Task: estimate the MS2 result for V7Mo2 (C2/m, #12).
Answer: electronic DOS in a window of about ±0.2 eV centered on the Fermi energy 1.386 states/eV per atom

Q: What does PBEsol give for Mn3Ni2 (P4/mmm) (remark: doubtful)?
A: The electronic DOS in a window of about ±0.2 eV centered on the Fermi energy is 0.862 states/eV per atom, the degree of spin polarisation around EF is -19.54 %, the maximum spin magnetic moment on a single atom is 3.422 μB, the MAE per atom (> 0 for easy axis) is 0.019 meV per atom, the magnetocrystalline anisotropy energy density (positive for an easy axis) is 0.267 MJ/m³ and the orbital contribution to the magnetic moment of the most magnetic element is 0.012 μB.

Task: estimate the optB88-vdW result for C40 VSi2 (+0.5% biaxial strain in the (11-20) plane).
Answer: electronic DOS in a window of about ±0.2 eV centered on the Fermi energy 0.579 states/eV per atom

Q: What does OFR2 give for PtNi3Al4 (Im-3m, #229)?
A: The electronic DOS in a window of about ±0.2 eV centered on the Fermi energy is 0.399 states/eV per atom.

Q: What does r2SCAN-L give for Ti4MoAl3 (P4/mmm, #123)?
A: The electronic DOS in a window of about ±0.2 eV centered on the Fermi energy is 0.725 states/eV per atom.

Task: estimate the LDA result for Mo2NiCuAl6 (Amm2, #38).
Answer: electronic DOS in a window of about ±0.2 eV centered on the Fermi energy 0.449 states/eV per atom

Q: What does LDA give for Pd5Mn2Sb (I4/mmm, #139)?
A: The electronic DOS in a window of about ±0.2 eV centered on the Fermi energy is 0.454 states/eV per atom and the maximum spin magnetic moment on a single atom is 3.552 μB.

Task: estimate the AM05 result for SnGe (F-43m, #216).
Answer: electronic DOS in a window of about ±0.2 eV centered on the Fermi energy 0.042 states/eV per atom

Task: estimate the vdW-DF-C09 result for HgZn4As3 (R-3m, #166).
Answer: electronic DOS in a window of about ±0.2 eV centered on the Fermi energy 0.269 states/eV per atom

Task: estimate the PBEsol result for WN (P6_3/mmc, #194).
Answer: electronic DOS in a window of about ±0.2 eV centered on the Fermi energy 0.504 states/eV per atom

Q: What does PBEsol+SOC give for Co2B (I4/mcm) (+1% uniaxial strain along [110])?
A: The electronic DOS in a window of about ±0.2 eV centered on the Fermi energy is 1.085 states/eV per atom, the maximum spin magnetic moment on a single atom is 0.924 μB and the largest single-atom μ_orb (magnitude) is 0.037 μB.
Experimentally, unstrained Co2B (I4/mcm) has an ordered moment of 0.764 μB (for Co, saturation magnetization).

Task: estimate the PBEsol result for Fe6BP2 (P-62m, #189) (spins ferromagnetic).
Answer: electronic DOS in a window of about ±0.2 eV centered on the Fermi energy 0.724 states/eV per atom, degree of spin polarisation around EF -68.83 % and maximum spin magnetic moment on a single atom 2.119 μB